Crystal, Symmetry, Theory, Bulk modulus K [GPa], expt.
C14 ZrFe2, P63/mmc, r²SCAN, 134, "ZrFe2 (Fd-3m): bulk modulus = 129 GPa (polycrystal, sound velocities)"
LiHfAl6, P4/mmm, r²SCAN, 91, -
Cu5S4, I-42m, r²SCAN, 90, -
WRh, Pmma, r²SCAN, 313, -
MgNiIn, P63/mmc, r²SCAN, 88, -
Ag8Hg3AuGe4Te8S8, P1, r2SCAN+rVV10, 42, -
LaIr2B2, Fddd, r²SCAN, 197, -
B2 RhAl, Pm-3m, r²SCAN, 216, -
MnIr2, I41/amd, r²SCAN, 260, -
HfTa2W3N3, Pmmn, r²SCAN, 320, -
TlSe-type thallium indium diselenide, -, r2SCAN+rVV10, 32, -
Th3ScN, Pm-3m, r²SCAN, 85, -
CeNiPb, F-43m, r²SCAN, 88, -
Cr2Ir, Fd-3m, r²SCAN, 310, -
Sr2MoO5, Pnma, r2SCAN+rVV10, 106, -
Ti4TaIr, P4/mmm, r²SCAN, 158, -